V2Cr3 (I4/mmm, tetragonal)
functional: r2SCAN+rVV10
V/N: 12 Å3/atom

Cr3N2 (R-3m, rhombohedral), uniaxial [1-100] strain of -1.6%
functional: r²SCAN
V/N: 9 Å3/atom

AgSn2Te3 (Immm, orthorhombic), uniaxial [010] strain of +2%
functional: PBEsol
V/N: 28 Å3/atom

Cs5HBr3F (Cm, monoclinic)
functional: r2SCAN+SOC
V/N: 41 Å3/atom

Li2HgSiSe4 (I-42m)
functional: rMS-RPBEl
V/N: 25 Å3/atom

perovskite KMgF3 (Pm-3m, cubic)
functional: PBEsol
V/N: 13 Å3/atom
experimental value: volume 12.67 Å³/atom (diffraction)

ordered PbS0.75Te0.25 (Cmmm, orthorhombic)
functional: LDA
V/N: 26 Å3/atom

HgZn2S3 (Imm2, orthorhombic)
functional: vdW-DF3-opt2
V/N: 21 Å3/atom

VF2Cl2 (P2/c, monoclinic), pressurized to 1.5 GPa
functional: rVV10
V/N: 18 Å3/atom

Ge6SiC (P3m1, trigonal)
functional: optB88-vdW
V/N: 21 Å3/atom

Al3PAs2 (Imm2, orthorhombic)
functional: PBEsol
V/N: 22 Å3/atom

Sc3Ru2Al (P4/mmm)
functional: HSE06
V/N: 17 Å3/atom